First-principles data

Task: estimate the r2SCAN+rVV10 result for monolayer HfS2 on monolayer ZrS2 (parallel, AbC BcA stacking) (sites lettered from the bottom, anions in capitals, strained to a common lattice) (remark: not checked against measurements).
Answer: computed band gap 1.38 eV

Task: estimate the HSE06 on r2SCAN+rVV10 geometries result for wurtzite GaN with 16.7% Yb on the cation sublattice (stress-free, one quasi-random Ga40Yb8N48 cell) (remark: this method missed its lab check; 4f levels left out).
Answer: computed band gap (counting any defect levels) 3.23 eV

Q: What does LDA give for Sr-doped ferroelectric ZrO2 (Pca21, 6.25% cation substitution, 3.12% of O sites vacant for charge compensation) with dopants filling adjacent (001) cation planes one after another (stress-free, Zr30Sr2O62 cell) (remark: not checked against measurements)?
A: The computed band gap (counting any defect levels) is 3.55 eV.

Task: estimate the HSE06 on r2SCAN+rVV10 geometries result for α-PbO2-structured TiO2 with 1 Ti replaced by In and 1 O replaced by F in a cell of 8 formula units (lowest arrangement found, stress-free, space group P1) (remark: not checked against measurements; the α-PbO2-type cell's phonons weren't tested).
Answer: computed band gap 4.30 eV

Task: estimate the HSE06 on r2SCAN+rVV10 geometries result for (La, Na) co-doped Ruddlesden-Popper Sr3Ti2O7 (2 La and 2 Na on Sr sites per 2 formula units) (lowest arrangement found, stress-free, space group Cc) (remark: not checked against measurements).
Answer: computed band gap 3.87 eV

Q: What does LDA give for (La, Nb) co-doped monoclinic HfO2 (P21/c) with 3.12% La and 3.12% Nb on the cation sites (stress-free, one quasi-random Hf30LaNbO64 cell) (remark: not checked against measurements)?
A: The computed band gap (counting any defect levels) is 3.04 eV.

Task: estimate the HSE06 on r2SCAN+rVV10 geometries result for an SnS-type monolayer of SnTe (at -1% biaxial strain, relaxed from a polar start) (remark: not checked against measurements).
Answer: computed band gap 0.91 eV

Q: What does HSE06 on r2SCAN+rVV10 geometries give for Hf0.5Zr0.5O2:C (Pca2₁, C on 6.25% of cation sites) (stress-free, one quasi-random Hf15Zr15C2O64 cell, lowest unconstrained path found for polarization reversal in 32 formula units)?
A: The computed band gap (at the transition state) is 4.87 eV.

Q: What does HSE06 give for wurtzite GaN with 45.8% Sc on the cation sublattice (stress-free, one quasi-random Ga26Sc22N48 cell) (remark: this method missed its lab check)?
A: The computed band gap (counting any defect levels) is 3.88 eV.

Task: estimate the HSE06 on r2SCAN+rVV10 geometries result for R-stacked bilayer H-MoTe2 in the AbA BcB configuration (under a vertical pressure of 1 GPa, sites lettered from the bottom, anions in capitals) (remark: not checked against measurements).
Answer: computed band gap 1.38 eV

Task: estimate the HSE06 on r2SCAN+rVV10 geometries result for polar orthorhombic (Pca21) ZrO2 with Mg on 3.12% of the cation sites and compensating vacancies on 1.56% of the O sites ((001) film at -1% biaxial strain, one quasi-random Zr31MgO63 cell, uniform polarization reversal with the polar and spacer layers swapping roles).
Answer: computed band gap (at the transition state) 5.38 eV

Q: What does HSE06 on r2SCAN+rVV10 geometries give for gadolinium-doped zinc blende GaN, 41.7 at.% on the cation sublattice (stress-free, one quasi-random Ga28Gd20N48 cell) (remark: this method missed its lab check; 4f levels left out)?
A: The computed band gap (counting any defect levels) is 2.55 eV.

Task: estimate the HSE06 on r2SCAN+rVV10 geometries result for GaN (wurtzite), Ca content 25% and Si content 25% of cation sites (stress-free, one quasi-random Ga24Ca12Si12N48 cell) (remark: this method missed its lab check).
Answer: computed band gap (counting any defect levels) 2.65 eV

Q: What does r²SCAN give for polar o-ZrO2 with 3.12% of the cations replaced by Ca and 1.56% of the O sites left vacant as compensation (clamped to the polar phase's (001) plane at +2% biaxial strain, in its own lowest orientation, one quasi-random Zr31CaO63 cell) (remark: not checked against measurements)?
A: The computed band gap (counting any defect levels) is 3.98 eV.

Q: What does HSE06 on r2SCAN+rVV10 geometries give for anatase-type TiO2 containing 1 oxygen vacancy and 1 Ti-site Ca for every 16 formula units (lowest arrangement found, stress-free, space group Pm) (remark: not checked against measurements; functionals give different space groups)?
A: The computed band gap is 3.75 eV.

Q: What does LDA give for t-HfO2:Sc (P42/nmc) with 12.5% Sc on the cation sublattice and 3.12% charge-compensating V_O on the O sublattice (stress-free, one quasi-random Hf28Sc4O62 cell) (remark: not checked against measurements; the tetragonal cell is distorted, and is tetragonal only on average)?
A: The computed band gap (counting any defect levels) is 4.24 eV.

Q: What does GGA-PBEsol give for O-deficient t-Hf0.75Zr0.25O2 (P42/nmc) with 3.12% of O sites vacant and uncompensated (stress-free, one quasi-random Hf24Zr8O62 cell) (remark: not checked against measurements)?
A: The computed band gap (counting any defect levels) is 0.92 eV.

Task: estimate the HSE06 on r2SCAN+rVV10 geometries result for antiparallel bilayer HfS2 with AbC AcB stacking (under a vertical pressure of 8 GPa, sites lettered from the bottom, anions in capitals) (remark: not checked against measurements).
Answer: computed band gap 1.94 eV

Task: estimate the HSE06 on r2SCAN+rVV10 geometries result for Be-Hf codoped zincblende AlN with 4.17% and 4.17% of the cations replaced, respectively (stress-free, one quasi-random Al44Be2Hf2N48 cell) (remark: this method missed its lab check).
Answer: computed band gap (counting any defect levels) 3.84 eV

Task: estimate the GGA-PBEsol result for monoclinic P21/c HfO2 with 3.12% Si substitution on the cation sublattice and 1.56% uncompensated vacancies on the O sublattice (stress-free, one quasi-random Hf31SiO63 cell) (remark: not checked against measurements).
Answer: computed band gap (counting any defect levels) 2.08 eV

Q: What does DD-PBE0 on r2SCAN+rVV10 geometries give for Sr2SnO4 (strontium orthostannate) (P42/ncm, no. 138)?
A: The computed band gap is 5.39 eV.
As measured, Sr2SnO4 (Cmce) has an optical gap of 4.6 eV (roughly, at an unstated temperature, by optical absorption).

Task: estimate the HSE06 on r2SCAN+rVV10 geometries result for polar o-Hf0.5Zr0.5O2 with 6.25% of the cations replaced by Gd and 1.56% of the O sites left vacant as compensation ((001) film at -3% biaxial strain, one quasi-random Hf15Zr15Gd2O63 cell) (remark: not checked against measurements; 4f levels left out).
Answer: computed band gap (counting any defect levels) 4.89 eV

Q: What does LDA give for Ruddlesden-Popper Sr3Ti2O7 with 1 K for Sr and 1 Ta for Ti in 2 formula units (lowest arrangement found, stress-free, space group C2) (remark: not checked against measurements; its symmetry isn't settled)?
A: The computed band gap is 1.99 eV.

Task: estimate the HSE06 result for yttrium-doped wurtzite Zn0.67Mg0.33O (8.33% of the cation sites) with 4.17% compensating cation vacancies (stress-free, one quasi-random Zn26Mg16Y4O48 cell) (remark: this method missed its lab check).
Answer: computed band gap (counting any defect levels) 3.10 eV

Q: What does LDA give for zirconium-doped wurtzite AlN (12.5% of the cation sites) with 4.17% compensating cation vacancies (stress-free, one quasi-random Al40Zr6N48 cell) (remark: the same calculation in HSE06 missed its lab check)?
A: The computed band gap (counting any defect levels) is 2.35 eV.

Task: estimate the HSE06 on r2SCAN+rVV10 geometries result for HfO2:Ce (Pca2₁, Ce on 6.25% of cation sites) ((111) film at +3% biaxial strain, one quasi-random Hf30Ce2O64 cell, lowest unconstrained path found for polarization reversal in 32 formula units).
Answer: computed band gap (at the transition state) 4.06 eV

Task: estimate the r²SCAN result for t-phase ZrO2 (space group P42/nmc) with 3.12 cation% Ga and 3.12 cation% Ta (stress-free, one quasi-random Zr30GaTaO64 cell) (remark: not checked against measurements).
Answer: computed band gap (counting any defect levels) 4.43 eV

Task: estimate the r2SCAN+rVV10 result for t-phase ZrO2 (space group P42/nmc) with 6.25 cation% Y and 6.25 cation% Ta (stress-free, one quasi-random Zr28Y2Ta2O64 cell) (remark: not checked against measurements).
Answer: computed band gap (counting any defect levels) 4.37 eV

Q: What does HSE06 on r2SCAN+rVV10 geometries give for polar orthorhombic (Pca21) ZrO2 with Ge on 9.38% of the cation sites (stress-free, one quasi-random Zr29Ge3O64 cell) (remark: not checked against measurements; the polar phase is strongly distorted)?
A: The computed band gap (counting any defect levels) is 5.57 eV.

Task: estimate the r2SCAN+rVV10 result for cubic rocksalt (B1) GaN with zinc and titanium substituting 12.5% and 12.5% of the cations, respectively (stress-free, one quasi-random Ga36Zn6Ti6N48 cell) (remark: the same calculation in HSE06 missed its lab check).
Answer: computed band gap (counting any defect levels) 1.41 eV

Q: What does HSE06 on r2SCAN+rVV10 geometries give for perovskite SrTiO3 with 1 Ga for Ti and 1 Nb for Ti in 4 formula units (lowest arrangement found, stress-free, space group P4) (remark: not checked against measurements)?
A: The computed band gap is 3.09 eV.

Q: What does DD-PBE0 on r2SCAN+rVV10 geometries give for Ruddlesden-Popper Sr3Ti2O7 in which potassium occupies 2 of the Sr sites and tantalum occupies 2 of the Ti sites in each 2-formula-unit cell (lowest arrangement found, stress-free, space group C2) (remark: not checked against measurements)?
A: The computed band gap is 4.06 eV.